First-principles data

| crystal | space group | case | experiment | functional | result |
|---|---|---|---|---|---|
| zinc-blende BSb | - | - | - | PBEsol | lattice parameter a 5.234 Å; ρ 6.143 g cm⁻³; mean nearest-neighbor separation 2.266 Å; mean interatomic distance between antimony and its 4 nearest neighbouring atoms 2.266 Å |
| GaN | - | -0.75% biaxial strain in the (0001) plane | unstrained GaN (hexagonal, P63mc): a = 3.19, c = 5.18 Å, density 6.07 g/cm³ | PBEsol | lattice parameter a 3.159 Å; cell parameter along the c axis 5.205 Å; ρ 6.182 g cm⁻³; mean nearest-neighbor separation 1.937 Å; d_min(N–first shell) 1.937 Å; distance from nitrogen to the furthest atom in its first coordination sphere 1.950 Å |
| TaNbC | P3m1 | - | - | PBEsol | lattice parameter a 3.103 Å; cell parameter along the c axis 4.936 Å; ρ 11.54 g cm⁻³; mean nearest-neighbor separation 2.178 Å |
| AuCs | Pm-3m | at 3 GPa | AuCs (CsCl type, Pm-3m) at ambient pressure: density 7.065 g/cm³; AuCs (Pm-3m) at ambient pressure: a = 4.258 Å (293 K, diffraction) | PBEsol | lattice parameter a 3.965 Å; ρ 8.788 g cm⁻³; mean nearest-neighbor separation 3.434 Å; d_min(Cs–first shell) 3.434 Å; distance from cesium to the furthest atom in its first coordination sphere 3.434 Å; ΔV/V -12.78 % |
| Mg2Si | Fm-3m | - | a = 6.338 Å (300 K), density 1.95 g/cm³ | PBEsol | lattice parameter a 6.321 Å; ρ 2.017 g cm⁻³; mean nearest-neighbor separation 2.737 Å; d_min(Mg–first shell) 2.737 Å; distance from magnesium to the furthest atom in its first coordination sphere 2.737 Å |
| B11 CuTi | - | - | a = 3.12, c = 5.9 Å (γ, B11); CuTi (amorphous): density 6.25 g/cm³ | PBEsol | lattice parameter a 3.078 Å; cell parameter along the c axis 5.835 Å; ρ 6.694 g cm⁻³; mean nearest-neighbor separation 2.565 Å; d_min(Ti–first shell) 2.605 Å; distance from titanium to the furthest atom in its first coordination sphere 3.125 Å |
| B2PSb | R3m | +2% biaxial strain in the (0001) plane | - | PBEsol | lattice parameter a 3.521 Å; cell parameter along the c axis 16.91 Å; ρ 4.784 g cm⁻³; mean nearest-neighbor separation 2.045 Å; d_min(P–first shell) 1.932 Å; distance from phosphorus to the furthest atom in its first coordination sphere 2.118 Å |
| zinc-blende CdSe | F-43m | +1.6% biaxial strain in the (111) plane | unstrained CdSe (zinc blende, F-43m): density 5.66 g/cm³; unstrained CdSe (zincblende, F-43m): a = 6.04 Å (298 K) | PBEsol | lattice parameter a 6.126 Å; ρ 5.532 g cm⁻³; mean nearest-neighbor separation 2.643 Å; d_min(Cd–first shell) 2.643 Å; distance from cadmium to the furthest atom in its first coordination sphere 2.657 Å; lattice strain Δd/d_0 of the (111) planes -1.435 % |
| RuIr | P-3m1 | - | - | PBEsol | lattice parameter a 2.711 Å; cell parameter along the c axis 8.621 Å; ρ 17.76 g cm⁻³; mean nearest-neighbor separation 2.628 Å |
| AlInO3 | R3m | -1.5% biaxial strain in the (0001) plane | - | PBEsol | lattice parameter a 3.194 Å; cell parameter along the c axis 18.15 Å; ρ 5.897 g cm⁻³; mean nearest-neighbor separation 1.929 Å; d_min(O–first shell) 1.844 Å; distance from oxygen to the furthest atom in its first coordination sphere 1.908 Å |
| half-Heusler ScNiSb | F-43m | at 10 GPa | ScNiSb (half-Heusler, MgAgAs type, F-43m) at ambient pressure: a = 6.076 Å (300 K, powder X-ray diffraction) | PBEsol | lattice parameter a 5.889 Å; ρ 7.330 g cm⁻³; mean nearest-neighbor separation 2.550 Å; d_min(Ni–first shell) 2.550 Å; distance from nickel to the furthest atom in its first coordination sphere 2.550 Å; ΔV/V -7.116 % |
| AgTi2 | I4/mmm | - | a = 2.95 Å (MoSi2 type (C11b)) | PBEsol | lattice parameter a 2.900 Å; cell parameter along the c axis 11.85 Å; ρ 6.789 g cm⁻³; mean nearest-neighbor separation 2.808 Å; d_min(Ti–first shell) 2.769 Å; distance from titanium to the furthest atom in its first coordination sphere 2.900 Å |
| zinc-blende ZnS | F-43m | -1% uniaxial strain along [111] | unstrained ZnS (F-43m): a = 5.41 Å (quoted from Landolt-Börnstein); unstrained ZnS (sphalerite, F-43m): density 4.1 g/cm³ | PBEsol | lattice parameter a 5.350 Å; ρ 4.227 g cm⁻³; mean nearest-neighbor separation 2.312 Å; d_min(Zn–first shell) 2.312 Å; distance from zinc to the furthest atom in its first coordination sphere 2.318 Å; mean transverse strain ε_trans 0.248 % |
| As2GaIn2P | I-4m2 | - | - | PBEsol | lattice parameter a 4.153 Å; cell parameter along the c axis 17.66 Å; ρ 5.236 g cm⁻³; mean nearest-neighbor separation 2.513 Å |
| NaCl-type CsF | - | - | a = 6.02 Å (NaCl structure, 293 K), density 4.627 g/cm³ (NaCl structure) | PBEsol | lattice parameter a 5.957 Å; ρ 4.773 g cm⁻³; mean nearest-neighbor separation 2.979 Å; mean interatomic distance between cesium and its 6 nearest neighbouring atoms 2.979 Å |
| B2 MoW | - | - | - | PBEsol | lattice parameter a 3.140 Å; ρ 15.01 g cm⁻³; mean nearest-neighbor separation 2.719 Å |